SrAg2Sn2 (space group I4/mmm, No. 139) / revPBE / volume: 27 Å³ per atom; vs observed: volume 25.58 Å³/atom (diffraction)
Ba2TiSnO6 (space group P4/mmm), -3% biaxial strain in the (110) plane / HSEsol / theoretical band gap: 3.3 eV